First-principles data

crystal & space group & case & method & result & lab value \\
\hline
Cd1 Sb2 Ti1 & R3m, No. 160 & - & PET-OMAD-S (machine-learned potential) & volume 26.0 Å³/atom & - \\
Ca6 Ga1 N5 & P6$_{3}$/mcm, No. 193 & - & PBE & mean electron mass 0.34 m_e & - \\
B2 CoAl & - & - & CHGNet 0.3.0 (machine-learned potential) & volume 11.6 Å³/atom & - \\
Al2 Cu1 Ir1 Sc4 & R-3m, No. 166 & - & SevenNet-0 (machine-learned potential) & energy of formation -0.56 eV/atom & - \\
Bi2 S1 Te2 & R-3m, No. 166 & (0001) biaxial strain, ε = +2.4% & PBE+D3(BJ) & volume 31.2 Å³/atom & unstrained Bi2 S1 Te2 (R-3m): volume 32.29 Å³/atom (diffraction) \\
ordered Al$_{0.5}$Ga$_{0.5}$As & P-4m2, No. 115 & (001) biaxial strain, ε = -1.6% & HSE06@PBE & calculated smallest direct gap 1.991 eV & - \\
C1 Ge1 O4 & C2, No. 5 & - & SevenNet-l3i5 (machine-learned potential) & volume 14.5 Å³/atom & - \\
Ba1 O6 Sr1 Ti2 & P4/mmm, No. 123 & - & r2SCAN+D3(BJ) & volume 12.2 Å³/atom & - \\
As1 Na1 & P4/mmm, No. 123 & - & PBEsol & density 4.141 g/cm³; mean distance to the nearest neighbour 2.950 Å; lattice constant a 2.950 Å; lattice constant c 4.513 Å; mean distance from the As site to its 12 nearest neighbours 3.032 Å & - \\
CoIr2Si6 & I4/mmm & - & PBE & energy of formation -0.47 eV/atom & - \\
ordered FeS$_{0.25}$Te$_{0.75}$ & I4mm, No. 107 & pressurized to 6 GPa & PBE+D3(BJ) & change in volume -8.381 % & - \\
As2 Sr1 V1 & P2$_{1}$/c, No. 14 & - & PET-OMat-S (machine-learned potential) & bulk modulus 37 GPa & - \\